CoAu2Cu in C2/m, at 12 GPa
functional: DFT-PBEsol
volume: 13 Å³ per atom

orthorhombic PtSn₄ in Ccce, no. 68
functional: DFT (LDA)
volume: 23 Å³ per atom
experiment: volume 23.39 Å³/atom (diffraction)

orthorhombic AuGaSeTe in I2₁2₁2₁, no. 24
functional: SevenNet-l3i5+D3(BJ) (machine-learned potential)
volume: 28 Å³ per atom

orthorhombic Si₄GeSn₃ in Cmm2, no. 35
functional: GFN1-xTB (tight binding)
volume: 26 Å³ per atom

monoclinic CoNi₃GeSi₃ in Pm, no. 6, under an applied pressure of 1.5 GPa
functional: MACE-MPA-0 (machine-learned potential)
volume: 12 Å³ per atom

hexagonal SiC in P6̄m2, no. 187
functional: DFT (LDA)
volume: 9 Å³ per atom
experiment: SiC (R3m): volume 10.33 Å³/atom (diffraction)

trigonal PdCuSn₂ in P3̄m1, no. 164
functional: SevenNet-0 (machine-learned potential)
volume: 20 Å³ per atom

HfMoSe5 in Pm, at 2.5 GPa
functional: DFT-PBE
volume: 26 Å³ per atom

rhombohedral InTaO₂ in R3̄m, no. 166
functional: DFT-PBEsol
volume: 15 Å³ per atom

wurtzite AlAs
functional: DFT-PBE
volume: 23 Å³ per atom
experiment: AlAs (F-43m): volume 22.67 Å³/atom (diffraction)

open-framework Si (Si24) in Cmcm, no. 63, -1.5% biaxial strain parallel to (001)
functional: SCC-DFTB (tight binding)
volume: 22 Å³ per atom
experiment: unstrained Si (Fd-3m): volume 20.02 Å³/atom (diffraction)

orthorhombic perovskite BaTiO₃
functional: DFT-PBE
volume: 13 Å³ per atom
experiment: volume 12.87 Å³/atom (diffraction)

orthorhombic Ta₂AsP in Imm2, no. 44, -3% biaxial strain parallel to (001)
functional: vdW-DF-C09
volume: 16 Å³ per atom

trigonal Zr₂GeSiO₈ in P3, no. 143, ε_[112̄0] = -0.75%, uniaxial
functional: CHGNet 0.3.0+D3(BJ) (machine-learned potential)
volume: 24 Å³ per atom

Y9V8Fe2Ge10 in Immm
functional: DFT-PBE
volume: 19 Å³ per atom

TiMo2NiSi4 in Pm
functional: SevenNet-0 (machine-learned potential)
remark: doubtful: it relaxed to a cell whose proportions differ from the given one's by over 8%
volume: 14 Å³ per atom

triclinic YTaBr₂Cl₆ in P1, no. 1
functional: PBE+D3(BJ)
volume: 29 Å³ per atom

trigonal GeSiO₄ in P321, no. 150, under an applied pressure of 6 GPa
functional: SevenNet-l3i5 (machine-learned potential)
volume: 15 Å³ per atom

orthorhombic Co₂NiCu in Pmm2, no. 25, -2.4% biaxial strain parallel to (001)
functional: DFT (r2SCAN)
volume: 11 Å³ per atom

fluorite-type CoSi₂, -1.5% biaxial strain parallel to (001)
functional: PET-OMAD-S (machine-learned potential)
volume: 12 Å³ per atom
experiment: unstrained CoSi2 (Fm-3m): volume 12.87 Å³/atom (diffraction)

theta-Al₂O₃, under an applied pressure of 2.5 GPa
functional: DFT-PBEsol
volume: 9 Å³ per atom
experiment: Al2O3 (C2/m) at ambient pressure: volume 9.37 Å³/atom (diffraction)

orthorhombic W₃Mo₂ in Fmmm, no. 69, -2.4% biaxial strain parallel to (100)
functional: EAM (force field)
volume: 15 Å³ per atom

AgCdVO4 in Pnma, -1.2% uniaxial strain along [001]
functional: SevenNet-0 (machine-learned potential)
volume: 14 Å³ per atom
experiment: unstrained AgCdVO4 (Pnma): volume 13.29 Å³/atom (diffraction)

monoclinic GaInSb₂ in C2/m, no. 12
functional: DFT-PBE
volume: 26 Å³ per atom

rock-salt TiN in Fm-3m, +0.5% uniaxial strain along [001]
functional: DFT (r2SCAN)
volume: 10 Å³ per atom
experiment: unstrained TiN (Fm-3m): volume 9.51 Å³/atom (diffraction)

cubic ZnCuRh₄O₈ in F4̄3m, no. 216, -1.2% biaxial strain parallel to (111)
functional: DFT-PBE
volume: 11 Å³ per atom

Fe2CoNi2 in I4mm
functional: DFT-PBEsol
volume: 11 Å³ per atom

rhombohedral LiBS₂ in R3m, no. 160
functional: vdW-DF
volume: 16 Å³ per atom

monoclinic CuCrO₂ in C2/m, no. 12
functional: DFT-PBEsol
volume: 10 Å³ per atom
experiment: CuCrO2 (R-3m): volume 10.91 Å³/atom (diffraction)

ThCr2Si2-type BaRu2As2 in I4/mmm, -1.5% biaxial strain in the (001) plane
functional: PET-MAD-S 1.6 (machine-learned potential)
volume: 21 Å³ per atom

ZrMoSiN in R3m
functional: DFT (r2SCAN)
volume: 14 Å³ per atom

ZnHgS2 in P-4m2, +0.75% uniaxial strain along [100]
functional: DFT-PBE
volume: 24 Å³ per atom